DFT results

Q: What does PBE give for monoclinic HfMo₂N₃ (No. 12) (+0.8% strain applied along the [010] axis)?
A: The volume per atom is 10.7 Å^3/atom.

Q: What does revPBE give for rhombohedral Ta₂NbN₃ (No. 155)?
A: The volume per atom is 11.1 Å^3/atom.

Q: What does PBEsol give for monoclinic IrCS₄ (No. 14)?
A: The volume per atom is 17.6 Å^3/atom.

Task: estimate the LDA result for CsKMgSe2 (P-4m2) (at 4.5 GPa).
Answer: volume per atom 28.6 Å^3/atom

Q: What does r²SCAN give for hexagonal Ge₃Si (No. 187) (+1.5% strain applied along the [0001] axis)?
A: The volume per atom is 22.2 Å^3/atom.

Q: What does PBE give for monoclinic InGa₄AlSb₆ (No. 8) (-3% (001) biaxial strain)?
A: The volume per atom is 29.9 Å^3/atom.

Task: estimate the PBEsol result for monoclinic Ta₃NbO₁₀ (No. 6).
Answer: volume per atom 13.8 Å^3/atom

Q: What does CHGNet 0.3.0 (machine-learned potential) give for monoclinic V₂WTiO₈ (No. 6)?
A: The volume per atom is 11.1 Å^3/atom.

Experiment gives unstrained NbN (P-6m2) a volume of 10.44 Å³/atom (diffraction).
Q: What does PBE give for WC-type NbN (P-6m2) (+1% biaxial strain in the (0001) plane)?
A: The volume per atom is 11.1 Å^3/atom.

Q: What does TPSS give for NaLiCl2 (P4/mmm)?
A: The volume per atom is 20.2 Å^3/atom.

Q: What does PBEsol give for orthorhombic LuHf₂Zr (No. 25)?
A: The volume per atom is 22.9 Å^3/atom.

When CdS (P63mc) is measured, the volume is 25.12 Å³/atom (diffraction).
Task: estimate the LDA result for wurtzite CdS (P63mc).
Answer: volume per atom 23.8 Å^3/atom

Task: estimate the PBEsol result for monoclinic Na₂TiO₃ (No. 15) (-0.5% strain applied along the [001] axis).
Answer: volume per atom 10.9 Å^3/atom

Task: estimate the PBE result for tetragonal Fe₂Pt₂Ni₃ (No. 139).
Answer: volume per atom 12.7 Å^3/atom

Q: What does PET-OMat-S (machine-learned potential) give for GeGaSbSe4 (I-4m2)?
A: The volume per atom is 25.3 Å^3/atom.

Task: estimate the PET-OMAD-S (machine-learned potential) result for YGaAlN3 (Cc).
Answer: volume per atom 12.7 Å^3/atom

When RbF (Fm-3m) is measured, the volume is 22.43 Å³/atom (diffraction).
Task: estimate the LDA result for cubic RbF (No. 225).
Answer: volume per atom 20.4 Å^3/atom

Q: What does PBE give for monoclinic TiNbAl₆ (No. 12)?
A: The volume per atom is 15.9 Å^3/atom.

Q: What does GFN1-xTB (tight binding) give for trigonal SnSiGe₂ (No. 156) (+1.5% strain applied along the [112̄0] axis)?
A: The volume per atom is 25.9 Å^3/atom.

Q: What does LDA give for monoclinic In₈Sb₅As₃ (No. 6)?
A: The volume per atom is 31.3 Å^3/atom.

Q: What does PET-MAD-S 1.6 (machine-learned potential) give for cubic RuNiAl₂ (No. 225)?
A: The volume per atom is 12.5 Å^3/atom.

Task: estimate the PET-OMAD-S (machine-learned potential) result for orthorhombic SbOH (No. 70) (at a pressure of 9 GPa) (remark: doubtful: it relaxed to a cell whose proportions differ from the given one's by over 8%).
Answer: volume per atom 12.1 Å^3/atom

Measurements on LiC (Immm) find a volume of 11.99 Å³/atom (diffraction).
Q: What does PBE give for LiC (Fm-3m)?
A: The volume per atom is 9.9 Å^3/atom.

Measurements on PdCu (Pm-3m) at ambient pressure find a volume of 13.34 Å³/atom (diffraction).
Q: What does EAM (force field) give for CsCl-type PdCu (at a pressure of 12 GPa)?
A: The volume per atom is 12.6 Å^3/atom.

When TiAg (P4/mmm) at ambient pressure is measured, the volume is 17.17 Å³/atom (diffraction).
Q: What does EAM (force field) give for hexagonal TiAg (No. 187) (at a pressure of 7.5 GPa)?
A: The volume per atom is 16.7 Å^3/atom.

Q: What does PBE give for tetragonal Cs₂InBiBrCl₅ (No. 107)?
A: The volume per atom is 39.0 Å^3/atom.

Task: estimate the PBE+D3(BJ) result for In3GaTeSe3 (P3m1) (+1% uniaxial strain along [11-20]).
Answer: volume per atom 29.4 Å^3/atom

Q: What does PBE give for monoclinic Pd₃Bi₂Se₂ (No. 12) (+1% (100) biaxial strain)?
A: The volume per atom is 22.9 Å^3/atom.

Task: estimate the PBEsol result for GeSiO4 (Cmmm) (+1.6% biaxial strain in the (001) plane).
Answer: volume per atom 8.8 Å^3/atom

In experiments on unstrained ScAlO3 (Pnma), the volume is 9.30 Å³/atom (293 K, diffraction).
Q: What does PET-OMat-S (machine-learned potential) give for rhombohedral ScAlO₃ (No. 155) (-2.4% strain applied along the [0001] axis)?
A: The volume per atom is 10.2 Å^3/atom.

Task: estimate the LDA result for rhombohedral ScIn₂GaO₆ (No. 146) (+2% (0001) biaxial strain).
Answer: volume per atom 11.7 Å^3/atom

Task: estimate the rev-vdW-DF2 result for monoclinic PtPdTe₂S₂ (No. 6) (-1.6% (001) biaxial strain).
Answer: volume per atom 20.3 Å^3/atom